* Nb5Sb (niobium antimonide) (space group Cmmm): DFT (PBEsol) (remark: without LO-TO splitting) highest zone-center phonon 243 cm⁻¹
* Ba5Sb2OSe (space group P4/mmm): r2SCAN+D4 hole mass (harmonic mean over directions) 0.284 m_e, median energy of the optical transitions 3.911 eV
* KVN2 (potassium vanadium nitride) (space group Fd-3m): RPA@r2SCAN formation energy -0.6 eV per atom
* Ag3CuSe2 (silver copper selenide) (space group R32), -0.5% (11-20) biaxial strain: r2SCAN+SOC energy relative to the unstrained cell 0.278 meV/atom, mean in-plane stress, positive in tension -0.426 GPa
* PbMg2O3 (lead magnesium oxide) (space group Immm): HSE06 hybrid DFT volume 12 Å³ per atom
* Ti5TeS3 (space group Cm), lattice fixed to that of Zr5TeS3: r2SCAN meta-GGA mean distance to the nearest neighbour 2.554 Å, mean distance from the Ti site to its first shell of neighbours 2.727 Å
* Cd2Zn3S2Te3 (space group R3m), -1% (0001) biaxial strain: r2SCAN meta-GGA calculated smallest direct gap 0.413 eV
* Sn4S3Se (space group Amm2), at 1.5 GPa: HSE06 hybrid DFT calculated band gap 0.4 eV; vs measured: SnS0.75Se0.25 (alloy, orthorhombic, Pnma): smallest direct gap = 1.2 eV (film, UV-Vis transmission)
* Na2YScTe4 (sodium yttrium scandium telluride) (space group P2/m): WC (remark: doubtful: it includes the strain energy of another functional's geometry) formation energy -1.3 eV per atom
* Pb2Cu2Cr2TeS5 (space group Pm): PBEsol+DMFT largest lasting moment of a d shell in the paramagnet 3.217 μB, largest instantaneous moment of a d shell 3.424 μB
* Mg-Sc-Ni compound Mg2ScNi9 (space group R-3m), +2% (0001) biaxial strain: PET-OMat-S (machine-learned potential) energy relative to the unstrained cell 8.510 meV/atom, mean in-plane stress, positive in tension 5.085 GPa
* MnNb2O6 (manganese niobium oxide) (space group P4_2/mnm): PBEsol+SOC largest spin moment on one atom 4.342 μB, largest orbital moment on one atom, in size 0.003 μB
* W-Li compound WLi6 (space group Fm-3m): r2SCAN meta-GGA (remark: doubtful: a missing or small moment may come from starting with too little spin, or none) density of states within about 0.2 eV of the Fermi level 1.438 states/eV per atom, shear modulus (Hill average) 11.11 GPa, Young's modulus (Hill average) 28.54 GPa, elastic constant C11 32.33 GPa, elastic constant C12 16.97 GPa, elastic constant C44 14.23 GPa
* Mo3VS2Se6 (space group Pm), +1.2% (001) biaxial strain: PBEsol+DMFT calculated band gap 0.0 eV
* Co3Si (space group Pm-3m): MACE-MPA-0 (machine-learned potential) shear modulus (Hill average) 76.77 GPa, Young's modulus (Hill average) 207.7 GPa, elastic constant C11 282.6 GPa, elastic constant C12 211.5 GPa, elastic constant C44 127.7 GPa, Poisson's ratio (Hill average) 0.353
* MgZn4O5 (magnesium zinc oxide) (space group Immm): MACE-MPA-0 (machine-learned potential) volume 10 Å³ per atom
* In4GaAs4Bi (space group R3m): BEEF-vdW (remark: doubtful: it includes the strain energy of another functional's geometry) formation energy -0.2 eV per atom
* W-Ru-Ni compound W2Ru3Ni (space group Cm): AM05 calculated band gap 0.0 eV
* ScRhCoSi2 (scandium rhodium cobalt silicide) (space group C2): SevenNet-0 (machine-learned potential) bulk modulus 159 GPa
* Ga3N2P (space group Cmc21): SCAN+rVV10 hole mass (harmonic mean over directions) 0.390 m_e
* Nb2CoIrNi8 (space group P-4m2), +1.6% uniaxial strain along [100]: DFT (PBEsol) density of states within about 0.4 eV of the Fermi level 1.101 states/eV per atom, spin polarisation near the Fermi level -27.63 %, largest spin moment on one atom 1.458 μB, energy relative to the unstrained cell 2.780 meV/atom, uniaxial stress, positive in tension 4.876 GPa
* Al5NAs2Sb2 (space group Cm): SevenNet-l3i5 (machine-learned potential) volume 24 Å³ per atom
* Ta-Ru-Co-Ni compound TaRuCoNi (space group Pmmm): PBEsol+DMFT calculated band gap 0.0 eV
* Ag2AuSb4 (space group C2/m), -1% biaxial strain in the (001) plane: HISS calculated band gap 0.0 eV